Cs2K2P2Zn [No. 166], +1.5% equibiaxial strain in (11-20), other strain components zero by TASK -> theoretical band gap E_g 2.96 eV
AuPdSc2 [No. 123] by PBEsol -> theoretical band gap E_g 0.00 eV
As2TiZr [No. 164] by AM05 -> theoretical band gap E_g 0.00 eV
orthorhombic InO3Y, +3% equibiaxial strain in (001), other strain components zero by DSH+SOC -> theoretical band gap E_g 4.91 eV [experimental value: unstrained InO3Y (P63cm): band gap 3.8 eV (powder, diffuse reflectance edge)]
Cd2Mg5Te7 [No. 160] by HSE06 -> theoretical band gap E_g 2.44 eV
HgNa2S3SeSi [No. 8], keeping the Ag2HgSiS3Se lattice by GW (G0W0 from PBE) -> theoretical band gap E_g 2.35 eV
LaNaO4Zr [No. 129] by HSE06 -> theoretical band gap E_g 4.94 eV
CMgO3 [No. 150], uniaxial strain ε = +1% along [0001] by B1WC -> theoretical band gap E_g 6.57 eV
CTe2 [Pa-3], at 6 GPa by rVV10 -> theoretical band gap E_g 0.17 eV
Ag3Mg2Nb [No. 123] by HSE06 -> theoretical band gap E_g 0.00 eV
GaN4Sc2Y [No. 47], keeping the YSc2InN4 lattice by HSEsol -> theoretical band gap E_g 1.56 eV
LaTaO4 [I41/amd] by r²SCAN -> theoretical band gap E_g 5.04 eV
Ti5MoCo4 [P4/mmm] by r²SCAN -> theoretical band gap E_g 0.00 eV
C2Ge3Sn3 [No. 160] by HSE03 -> theoretical band gap E_g 0.00 eV
HfO6TiW [No. 1] by HSE06 -> theoretical band gap E_g 1.44 eV
K2Cd2SnTe4 [C2/m] by LDA -> theoretical band gap E_g 0.75 eV
YAl2CNO [R-3m] by r²SCAN -> theoretical band gap E_g 0.55 eV
NbTi2Zn [No. 225] by HSE06 -> theoretical band gap E_g 0.00 eV
O3Sr [No. 41] by BLYP -> theoretical band gap E_g 2.39 eV
Ag2CuSn [No. 123], keeping the Pd2CuSn lattice by HSE06 -> theoretical band gap E_g 0.00 eV
CaCuP [No. 194] by r²SCAN -> theoretical band gap E_g 0.00 eV [experimental value: CaCuP (hexagonal, planar Cu-P sheets, P63/mmc): optical gap 2.5 eV (film, optical transmission and reflection)]
Ag2LiPdZr8 [No. 139], [100]–[001] shear strain: +4.5% by HSE06 -> theoretical band gap E_g 0.00 eV
CN3TaV3 [No. 99] by PBEsol+DMFT -> theoretical band gap E_g 0.00 eV
CaN6 [No. 70] by HSE06 -> theoretical band gap E_g 4.78 eV
ClLiO2 [No. 63], P = 1 GPa by evGW0@r2SCAN -> theoretical band gap E_g 6.90 eV
BaF4Sr [No. 166] by r²SCAN -> theoretical band gap E_g 7.32 eV
AlGaIn2P4 [No. 115] by HSE06 -> theoretical band gap E_g 2.19 eV [experimental value: Al0.25Ga0.25In0.5P (alloy, F-43m): band gap 2.25 eV (disordered alloy, at direct-indirect crossover composition)]
NiSn [No. 194], uniaxial strain ε = -1.5% along [0001] by HSEsol -> theoretical band gap E_g 0.00 eV
As2BaCoRu [No. 119] by HSE12+SOC -> theoretical band gap E_g 0.00 eV
LaO6RuSr2 [No. 2] by HSE06 (remark: not the ground state) -> theoretical band gap E_g 2.26 eV
S4Se2Zr3 [No. 156] by HSE06 -> theoretical band gap E_g 1.27 eV
CdHg2S3TeZn [No. 38] by HSE06 -> theoretical band gap E_g 0.91 eV